First-principles data

formula; symmetry; case; theory; remark; result; measured
RhCo3; No. 25; -3% [001] uniaxial strain; DFT-PBE; -; V/N 12 Å³/atom; -
Nb3Co2NiSi3; P3m1; -; DFT-r2SCAN; -; N(E) within ~0.2 eV of E_F 0.497 states/eV per atom; -
Ba2TiVS6; No. 164; +1.5% [11-20] uniaxial strain; DFT-PBEsol; -; "lattice constant a 6.658 Å; c-axis length 5.565 Å; volumetric mass density 4.354 g cm⁻³; avg. NN distance r_NN 2.559 Å; shortest Ba–neighbor distance in the first coordination shell 3.320 Å; longest center-to-vertex distance in the Ba coordination polyhedron 3.441 Å"; -
cubic CsSnI3; Pm-3m; -; B3PW91; -; theoretical energy gap 1.1 eV; -
ordered Hf0.5Ti0.5O2; No. 115; -; DFT-PBEsol; -; "volumetric mass density 7.844 g cm⁻³; lattice constant a 3.462 Å; c-axis length 5.127 Å"; Hf0.5Ti0.5O2 (Pbcn): density = 7.21 g/cm³
MgSnO2; No. 74; -; PBE+D3(BJ); -; "lattice constant a 5.530 Å; unit cell dimension b 5.578 Å; c-axis length 8.509 Å; volumetric mass density 4.430 g cm⁻³; avg. NN distance r_NN 2.058 Å; shortest O–neighbor distance in the first coordination shell 2.003 Å"; -
VMo3Te2S6; Pm; -0.8% uniaxial strain along [100]; r2SCAN+D3(BJ); -; V/N 20 Å³/atom; -
Ca2ZrVO6; No. 2; -; PBE+U; -; formation energy from the elements -3.3 eV/atom; -
LiSbSe2; I41/amd; +0.75% biaxial strain in the (100) plane; DFT-PBEsol; -; theoretical energy gap 0.0 eV; -
BaPd2P2; No. 139; starting from the I4/mmm structure; MACE-MPA-0 (machine-learned potential); without LO-TO splitting; highest-frequency Γ mode without LO–TO splitting 289 cm⁻¹; -
ordered In0.5Ga0.5N; No. 156; under biaxial strain of +1% in the (0001) plane; GW (G0W0 from PBE); -; theoretical direct gap E_g,dir 0.500 eV; In0.5Ga0.5N (alloy, wurtzite, P63mc): band gap = 1.75 eV (film, 295 K, optical absorption)
ordered Sn0.25Ge0.375Si0.375; No. 156; -; DFT-PBE; doubtful; N(E) within ~0.2 eV of E_F 0.043 states/eV per atom; -
ordered Ge0.75Si0.25; No. 10; -; GFN1-xTB (tight binding); -; V/N 24 Å³/atom; -
Cu3NiAl4; No. 146; -; EAM (force field); -; "C11 110.5 GPa; C12 101.7 GPa; C13 85.45 GPa; C33 106.6 GPa; C44 6.22 GPa"; -
YPtMg; P-62m; -; PET-OMat-S (machine-learned potential); -; V/N 21 Å³/atom; -
AlBN2; No. 115; -; DFT-PBE; doubtful; harmonic mean of the directional hole effective masses 0.719 m_0; -
PdAu; No. 221; in the unit cell of PdCu; MACE-MPA-0 (machine-learned potential); without LO-TO splitting; highest-frequency Γ mode without LO–TO splitting 245 cm⁻¹; -
ordered Ga0.75Al0.25N; No. 6; +2.4% [010] uniaxial strain; GFN1-xTB (tight binding); -; V/N 13 Å³/atom; -
InGaAlN3; No. 8; -; PET-OMAD-S+D3(BJ) (machine-learned potential); -; compression modulus 174 GPa; -
CuPt; No. 123; +2.25% shear deformation between [100] and [001]; DFT-r2SCAN; -; "N(E) within ~0.2 eV of E_F 0.820 states/eV per atom; energy difference ΔE with respect to the unstrained lattice 1.932 meV/atom; shear stress τ 2.057 GPa"; -
PtCu3Sn4; P2/m; +2% biaxial strain in the (010) plane; PW91; -; N(E) within ~0.2 eV of E_F 0.366 states/eV per atom; -
TlGaS2; No. 187; -; r2SCAN+rVV10; -; electron band mass 0.13 m_0; -
wurtzite MgSe; -; -; WC; -; theoretical direct gap E_g,dir 2.505 eV; MgSe (zinc blende, F-43m): band gap = 4.05 eV (300 K)
MgZnHfSnO6; R3; +2.4% uniaxial strain along [0001], other dimensions held; DFT (LDA); -; theoretical energy gap 3.0 eV; -
CdZnSi2O6; C2/c; -; HSE06@PBE; -; theoretical direct gap E_g,dir 4.629 eV; -
CuO; No. 194; at 4.5 GPa; PBE+D3(BJ); doubtful; N(E) within ~0.4 eV of E_F 0.942 states/eV per atom; -
Y2ScInN4; No. 47; -; DFT-PBE; -; "transverse sound velocity v_t of the polycrystalline aggregate 4.297 km s⁻¹; θ_D^el 592.8 K"; -
hexagonal LaCl3; -; +3.6% equibiaxial strain in (0001), other strain components zero; revPBE+D3(BJ); -; "energy difference ΔE with respect to the unstrained lattice 13.45 meV/atom; half-trace of the in-plane stress tensor (compression negative) 2.094 GPa"; -
ordered WS1.5Se0.5; -; sheet; DFT-PBE; doubtful; IP 5.3 eV; -
S; No. 154; -; PBE+D3(BJ); -; "frequency of the lowest Γ-point optical mode (negative values denote imaginary frequencies) 126.6 cm⁻¹; mean clamped-ion dielectric constant 5.973; long-wavelength refractive index n_∞ averaged over polarisation directions 2.444; refractive index difference n_e − n_o 0.840"; "S (rhombic, Fddd): size of the birefringence = 0.29 (at 589 nm); S (α, orthorhombic, Fddd): refractive index = 2.0377 (at 589 nm, orthorhombic)"
TiO2-II; No. 60; -; DFT-PBE; -; V/N 11 Å³/atom; TiO2 (P42/mnm): volume = 10.38 Å³/atom (diffraction)
NiAg; No. 123; -; DFT-PBE; -; "volumetric mass density 9.701 g cm⁻³; avg. NN distance r_NN 2.711 Å; lattice constant a 2.744 Å; c-axis length 3.787 Å; mean distance between the silver site and the 12 closest atoms 2.722 Å"; -